InIr₂Ca₂ (#71) by DFT (r2SCAN) -> net magnetic moment μ 0.0 μB/atom
Al₂ZnSiN₄ (#8) by DFT (r2SCAN) -> bulk modulus 213 GPa
Tl2TiSi3O9 (P63/m), (10-10) surface by r²SCAN+rVV10 -> specific surface energy 1.1 J m-2
SbAs (#198) by r²SCAN+rVV10 -> bulk modulus 29 GPa
InBi₄K₅TeS₉ (#160) by r²SCAN+rVV10 -> calculated density 4.79 g/cm^3, cohesive energy per atom 3.32 eV per atom
ReMo₇W (#12) by DFT (r2SCAN) -> calculated density 12.34 g/cm^3, decomposition energy (negative if stable) 30 meV atom⁻¹, cohesive energy per atom 6.08 eV per atom, density of states at the Fermi level 0.56 per eV per atom
CuLa₂LiO₂Se₂ (#115) by the study of doping limits (r²SCAN, against HSE06's band edges) -> p-type doping limit above the VBM -0.63 eV, depth of the n-type pinning level below the bottom of the conduction band 1.94 eV
spinel In₂MgO₄ (#227) by DFT (r2SCAN) -> atomic volume 13 A^3/atom
HfBi₁₂O₂₀ (#197) by DFT (r2SCAN) -> atomic volume 16 A^3/atom
GaZn₁₅GdGe₁₅As₂₄P₈ (#1) by DFT (r2SCAN) -> formation energy -0.3 eV per atom
Ga₃Rh₁₀Ti₇ (#8) by DFT (r2SCAN) -> atomic volume 14 A^3/atom
Ga₂Sc₃ (#127), non-spin-polarized by DFT (r2SCAN) -> atomic volume 21 A^3/atom [experiment: Ga2Sc3 (I4/mcm): volume 20.35 Å³/atom (diffraction)]